Calculated properties

Crystal, Symmetry, Case, Method, Remark, Result, measured
tetragonal SrBaSi, P42/mmc, -, GGA-PBEsol, -, bulk modulus 25 GPa, -
rhombohedral In3Au3AlAs7, R3m, -, GGA-PBEsol, -, density of electronic states g(E) within roughly 0.4 eV on either side of the Fermi level 0.455 states/eV per atom, -
cubic Pd7Ga, Fm-3m, on the lattice of Pd7Sn, GGA-PBEsol, without LO-TO splitting, highest optical phonon frequency at Γ 224 1/cm, -
Ta2W2CN3, P3m1, -, SCAN, -, density of electronic states g(E) within roughly 0.2 eV on either side of the Fermi level 0.238 states/eV per atom, -
orthorhombic CuSi, Immm, at 2.5 GPa, GGA-PBEsol, -, average volume per atom 13.4 A^3/atom, -
cubic aluminium arsenide, -, +1% biaxial strain in the (111) plane, r²SCAN, -, average volume per atom 23.2 A^3/atom, unstrained AlAs (F-43m): volume = 22.67 Å³/atom (diffraction)
CoB, Cmcm, -, GGA-PBEsol, without LO-TO splitting, highest optical phonon frequency at Γ 702 1/cm, -
tetragonal AgNi2VS4, P-42m, -1.2% uniaxial strain along [110], GGA-PBEsol, -, average volume per atom 19.6 A^3/atom, -
rhombohedral NbMo4, R-3m, on the lattice of VMo4, r²SCAN, -, average distance from each atom to its closest neighbor 2.684 Å; average Nb-site bond length (8 nearest neighbors) 2.707 Å, -
gamma-TaNO, -, -1.2% biaxial strain in the (100) plane, PET-OMAD-S (machine-learned potential), -, E(ε) − E(0) 4.094 meV/atom; mean in-plane stress σ∥ (positive = tensile) -4.113 GPa, -
Ba2CdO3, Immm, -, HSE, -, calculated minimum direct band gap 3.065 eV, -
HfAl3, Pm-3m, at 12 GPa, DFT-LDA, -, average volume per atom 14.9 A^3/atom, -